## CoNi4Zn2Ga2Ge2 (Immm)
r²SCAN results
heat of formation: -0.2 eV atom⁻¹

## double perovskite SmSr<sub>2</sub>SbO<sub>6</sub>
r²SCAN results
heat of formation: -2.9 eV atom⁻¹

## MoMgRa<sub>2</sub>O<sub>6</sub> (Fm-3m), neutral V<sub>O</sub>
r²SCAN results
remark: unsure
total magnetic moment change ΔM upon vacancy formation: 0.00 μB

## Mo<sub>2</sub>FeNiSr<sub>2</sub>Ba<sub>2</sub>O<sub>12</sub> (R-3m)
r²SCAN results
elastic shear modulus: 81 GPa
modulus of elasticity in tension: 207 GPa

## YSO (P2<sub>1</sub>/c)
r²SCAN results
heat of formation: -3.6 eV atom⁻¹
observed: Y2SiO5 (C2/c): formation enthalpy -2868 kJ/mol (high-temperature drop solution calorimetry)

## HfScTlSe<sub>4</sub> (Pnma)
r²SCAN results
V/N: 26 Å³ per atom

## nickel tellurite (P6<sub>3</sub>), neutral V<sub>O</sub>
r2SCANh results
total magnetic moment change ΔM upon vacancy formation: 0.00 μB

## Zn<sub>2</sub>Ir<sub>4</sub>NaKGe<sub>4</sub> (Pmma)
a learned potential, on slabs that it relaxed and DFT didn't results
⟨γ⟩_Wulff (MLIP-relaxed slabs, not DFT-relaxed): 0.44 J m-2
surface area share of the dominant form in the equilibrium morphology (slabs relaxed by ML potential, not DFT): 77 %
equilibrium crystal shape (ECS) flatness (slabs relaxed by ML potential, not DFT): 6.71
equilibrium crystal shape (ECS) elongation from MLFF-relaxed slabs without DFT relaxation: 1.04
equilibrium morphology sphericity (slabs optimised by ML potential, not by DFT): 0.54

## Mg4As2O (R-3)
HSE06 results
calculated minimum direct energy gap: 1.66 eV
calculated band gap with SOC: 1.43 eV

## ordered Sn<sub>0.25</sub>Ge<sub>0.5</sub>Si<sub>0.25</sub> (I-42d)
HSE06 results
heat of formation: 0.0 eV atom⁻¹

## ZnGa2SiAs4 (I-42m)
a learned potential, on slabs that it relaxed and DFT didn't results
⟨γ⟩_Wulff (MLIP-relaxed slabs, not DFT-relaxed): 0.94 J m-2
surface area share of the dominant form in the equilibrium morphology (slabs relaxed by ML potential, not DFT): 53 %
equilibrium crystal shape (ECS) flatness (slabs relaxed by ML potential, not DFT): 1
equilibrium crystal shape (ECS) elongation from MLFF-relaxed slabs without DFT relaxation: 1.05
equilibrium morphology sphericity (slabs optimised by ML potential, not by DFT): 0.94

## KLi5Nb6O12 (R-3m)
r²SCAN results
calculated density: 5.67 g/cm³
energy above the convex hull of competing phases: 15 meV per atom
energy of cohesion: 5.94 eV atom⁻¹

## Al<sub>3</sub>WSc<sub>2</sub> (Cmcm), (1 0 1) face
r²SCAN results
electron work function: 3.8 eV

## Sr<sub>2</sub>C<sub>3</sub> (C2/m)
DD-r2SCANH with spin-orbit coupling results
smallest vertical gap relative to the band gap E<sub>g</sub>, both from DD-r2SCANH: 0.07 eV

## LiYSnWO6 (P21)
r²SCAN results
magnetic moment per atom: 0.0 μ_B/atom

## Ag<sub>2</sub>SrGeS<sub>4</sub> (Ama2)
HSE06+D3 results
calculated VBM–CBM gap: 2.1 eV
observed: Ag2SrGeS4 (tetragonal): band gap 1.73 eV

## Zn<sub>3</sub>Ir<sub>5</sub>Nb<sub>5</sub>Mg<sub>2</sub>Sb<sub>2</sub> (Imm2)
r²SCAN results
magnetic moment per atom: 0.0 μ_B/atom

## Cs2Co3Ga13 (Pmma)
r2SCAN+rVV10 results
bulk modulus B<sub>0</sub>: 56 GPa

## β′-Mg<sub>7</sub>Y, (1 3 0) face
r²SCAN results
surface energy γ: 0.8 J m-2

## BiRh<sub>2</sub>Sb (P2<sub>1</sub>/m)
r2SCAN+D4 results
calculated density: 11.22 g/cm³
energy above the convex hull of competing phases: -6 meV per atom
DOS at E<sub>F</sub>: 0.42 per eV per atom

## KMnSe2 (I-42d)
r²SCAN results
heat of formation: -1.0 eV atom⁻¹

## Ta<sub>4</sub>BC<sub>3</sub> (Pm-3m)
r²SCAN results
bulk modulus B<sub>0</sub>: 321 GPa

## MgLiNaSiTe<sub>4</sub> (I-4)
r2SCAN+rVV10 results
magnetic moment per atom: 0.0 μ_B/atom

## MnGa14SiAs16 (Cm, #8)
r²SCAN results
elastic shear modulus: 45 GPa
modulus of elasticity in tension: 111 GPa